Formula, Space group, Case, Functional, Remark, Result, expt.
La₂Rh₄GaSn₃, "P4̄m2, tetragonal", -, r²SCAN+SOC, -, N(E) within ~0.4 eV of EF 0.662 states/eV per atom, -
Sc₂PAs, "R3̄m, rhombohedral", "Sb on the P site (SbP), 1 in 13", r2SCAN, -, N(E) within ~0.4 eV of EF 0.128 states/eV per atom, -
Mo₂Ru₃Co₃, "P6̄m2, hexagonal", "neutral Co vacancy (VCo), 24-atom cell", HSE06, -, N(E) within ~0.4 eV of EF 0.518 states/eV per atom, -
Y₅C, "R3̄m, rhombohedral", "N on the C site (NC), 1 in 4", PBEsol, -, N(E) within ~0.4 eV of EF 1.139 states/eV per atom, -
L1₂-ordered Pt₃Ag, -, "Fe on the Pt site (FePt), 1 in 24", r2SCAN, -, N(E) within ~0.4 eV of EF 0.774 states/eV per atom; spin polarization near the Fermi level 0.62 %; net spin magnetisation per cell 4.865 Bohr magnetons; highest spin magnetic moment among all atomic sites 3.525 Bohr magnetons, -
TcSi, P213, "neutral Tc vacancy, 32-atom cell", HSE06, -, N(E) within ~0.4 eV of EF 0.506 states/eV per atom, -
La₂RhCo₃As₄, "C222, orthorhombic", "Pt on the Co site (PtCo) (5-fold site), 1 in 9", r2SCAN, -, N(E) within ~0.4 eV of EF 0.537 states/eV per atom; spin polarization near the Fermi level -2.12 %; net spin magnetisation per cell 3.796 Bohr magnetons; highest spin magnetic moment among all atomic sites 1.450 Bohr magnetons, -
gold (Au), "C2/m, monoclinic", "Pt at a substitutional site (PtAu) (site 2 of 2), 1 in 27", HSE06, doubtful, N(E) within ~0.4 eV of EF 0.199 states/eV per atom, -
PdAuCu₄Al₆, "I4/mmm, tetragonal", -, LDA, doubtful, N(E) within ~0.4 eV of EF 0.234 states/eV per atom, -
BaCaTa₂O₆, "P4/mmm, tetragonal", "neutral O vacancy (VO) (6-fold site), 30-atom cell", r²SCAN+rVV10, -, N(E) within ~0.4 eV of EF 0.241 states/eV per atom, -
NaCd₄As₃, "R3̄m, rhombohedral", -, r²SCAN+D3(BJ), -, N(E) within ~0.4 eV of EF 0.054 states/eV per atom, -
Fe2AlB2, Cmmm, -, OFR2, -, N(E) within ~0.4 eV of EF 0.352 states/eV per atom; spin polarization near the Fermi level -2.43 %; highest spin magnetic moment among all atomic sites 1.358 Bohr magnetons, "ordered moment = 1.22 μB (for Fe, 5 K, SQUID saturation magnetization per Fe atom)"
Zr₂Ru₃PdSi₃, "Amm2, orthorhombic", "neutral Ru vacancy (VRu) (site 2 of 2), 36-atom cell", r2SCAN, -, N(E) within ~0.4 eV of EF 0.489 states/eV per atom, -
Cd2OTe, I-42d, "neutral Cd vacancy, 32-atom cell", r2SCAN, -, N(E) within ~0.4 eV of EF 0.106 states/eV per atom, -
V₄C₃, "Cmmm, orthorhombic", -, rev-vdW-DF2, -, N(E) within ~0.4 eV of EF 0.603 states/eV per atom, -
Y₂SiSe, "P4/mmm, tetragonal", "neutral Y vacancy (VY) (next to 2 Se and 4 Si), 32-atom cell", optB88-vdW, -, N(E) within ~0.4 eV of EF 0.370 states/eV per atom, -
L10 FePt, P4/mmm, "Sn substituting for Fe, 1 in 16", TM, -, N(E) within ~0.4 eV of EF 0.666 states/eV per atom; spin polarization near the Fermi level -46.69 %; net spin magnetisation per cell 50.51 Bohr magnetons; highest spin magnetic moment among all atomic sites 3.052 Bohr magnetons, -
Sc₂Ir, "Fd3̄m, cubic", "W on the Sc site (WSc) (6-fold site), 1 in 16", TPSS, -, N(E) within ~0.4 eV of EF 0.809 states/eV per atom, -
MnFe₃Se₄, "P4̄2m, tetragonal", "P on the Se site (PSe), 1 in 16", GAM, -, N(E) within ~0.4 eV of EF 0.794 states/eV per atom; spin polarization near the Fermi level -22.68 %; net spin magnetisation per cell 0.291 Bohr magnetons; highest spin magnetic moment among all atomic sites 3.022 Bohr magnetons, -
Nb₂WMo₄, "Fmm2, orthorhombic", "Ta on the Nb site (TaNb) (next to 2 Mo, 4 Nb and 2 W), 12.5% Ta", PBEsol, -, N(E) within ~0.4 eV of EF 0.589 states/eV per atom, -
Sr₄Ag, "Pm3̄m, cubic", -, HSE06, -, N(E) within ~0.4 eV of EF 0.887 states/eV per atom, -
Ga₂AlN₂As, "Pm, monoclinic", "neutral N vacancy (VN) (site 2 of 4), 24-atom cell", PBEsol, -, N(E) within ~0.4 eV of EF 0.138 states/eV per atom, -
Hf₂Mn₃Ga, "P6₃/mmc, hexagonal", "Al on the Ga site (AlGa), 1 in 6", r2SCAN, -, N(E) within ~0.4 eV of EF 0.843 states/eV per atom, -
La₆Ga₂NO, "I4/mmm, tetragonal", "Ce on the La site (CeLa), 1 in 18", PBEsol, -, N(E) within ~0.4 eV of EF 0.823 states/eV per atom; spin polarization near the Fermi level 15.26 %; net spin magnetisation per cell 0.799 Bohr magnetons; highest spin magnetic moment among all atomic sites 0.584 Bohr magnetons, -
TiMo5IrAg, Pmm2, "Cd substituting for Ag, 1 in 4", LDA, -, N(E) within ~0.4 eV of EF 1.003 states/eV per atom, -
La₂Ru₃RhSi₂P₂, "C2, monoclinic", -, PBEsol, -, N(E) within ~0.4 eV of EF 0.449 states/eV per atom; enthalpy of mixing ΔH_mix from the I4mm end members LaRu₂SiP and LaRh₂SiP -4.192 meV/atom, -
Sr2AlPbBi4, Pmma, -, TM, -, N(E) within ~0.4 eV of EF 0.500 states/eV per atom, -
TaNb5As2P4, Cm, "neutral Nb vacancy (site 3 of 5), 36-atom cell", HSE06, -, N(E) within ~0.4 eV of EF 0.298 states/eV per atom, -
TaW4Si10, I4/mmm, "Re substituting for W (site 1 of 2), 25% Re", r²SCAN+SOC, -, N(E) within ~0.4 eV of EF 0.207 states/eV per atom, -
Sr2Pt3AuGa4, C222, -, r2SCAN, -, N(E) within ~0.4 eV of EF 0.463 states/eV per atom, -
Zr₂Pt₂GaAl, "P6̄m2, hexagonal", -, LDA, -, N(E) within ~0.4 eV of EF 0.675 states/eV per atom, -
Sn₃P₄, "R3̄m, rhombohedral", -, r2SCAN, -, N(E) within ~0.4 eV of EF 0.227 states/eV per atom, -